DFT results

crystal, symmetry, system, functional, result, experiment
MgCs2H4, I4/mmm, -, r2SCAN, lattice constant a 4.293 Å; lattice constant c 14.85 Å; density 3.571 g/cm³; mean distance to the nearest neighbour 2.313 Å, "a = 4.326, c = 14.76 Å (X-ray and neutron powder diffraction at ambient conditions)"
CuAu2, P4/nmm, -, EAM (force field), lowest optical phonon at the zone centre (negative if imaginary) 48.28 cm⁻¹, -
Ga3Co4Ge, P4/mmm, -0.5% uniaxial strain parallel to [110], HSE12s, theoretical band gap 0.0 eV, -
TaLaCa2O6, C2/m, -, AM05, volume 14 Å³ per atom, -
Al2AgCuCo4, Cmmm, -, HISS, volume 13 Å³ per atom, -
BAl2N3, Cc, -, HSE06, theoretical smallest direct gap 4.575 eV, -
In3Ni2Co, P4/mmm, -, PBEsol, energy of formation -0.1 eV per atom, -
TaHf3N4, P4/mmm, cell parameters taken from Hf3ZrN4, optB88-vdW, density of states within about 0.2 eV of the Fermi level 0.321 states/eV per atom, -